Simulation summary

Compound, Space group, System, Theory, Ionization potential [eV], expt.
Al2PBr, -, two-dimensional (2D) nanosheet, PBEsol+SOC, 4.8, -
Ga2S2Se, No. 9, "(010) slab, film 9.8 angstroms in thickness", HSE06@PBE, 6.7, -
orthorhombic GeSe, -, "two-dimensional (2D) nanosheet, 3L", HSE06@PBE, 4.8, "GeSe (orthorhombic layered, Pnma): ionisation energy = 5.48 eV (XPS)"
CdHg4Te5, No. 119, "(100) slab, film 4.7 angstroms in thickness", DFT-PBE, 5.1, -